Calculated properties

## Au$_3$BiCo$_2$In$_2$ (Pmm2), at p = 4 GPa
PET-OMat-S (machine-learned potential) results
cell volume per atom: 18.7 A^3/atom

## SiO2 (I-42d), at 6 GPa
CHGNet 0.3.0 (machine-learned potential) results
cell volume per atom: 12.6 A^3/atom
experiment: SiO2 (P3221) at ambient pressure: volume 12.55 Å³/atom (diffraction)